DFT results

## ullmannite-type IrBiS
DFT-r2SCAN results
cell parameter a: 6.190 Å
ρ: 12.13 g/cm^3
mean nearest-neighbor separation: 2.524 Å
experimental value: a = 6.143 Å, density = 12.41 g/cm³ (pyrite type, 298 K, ordered, X-ray density)

## Li$_4$Be$_4$AsP$_3$ (#44)
DFT-PBEsol results
cell volume per atom: 14.0 Å3/atom